According to PET-MAD-S 1.6 (machine-learned potential), RbWO3 [Pm-3m] has a V/N of 12.5 A^3/atom. At the PET-OMAD-S (machine-learned potential) level, AgNbO3 (silver niobate) [#63] shows a V/N of 11.9 A^3/atom. In experiments on AgNbO3 (Pbcm), the volume is 12.15 Å³/atom (292 K, diffraction).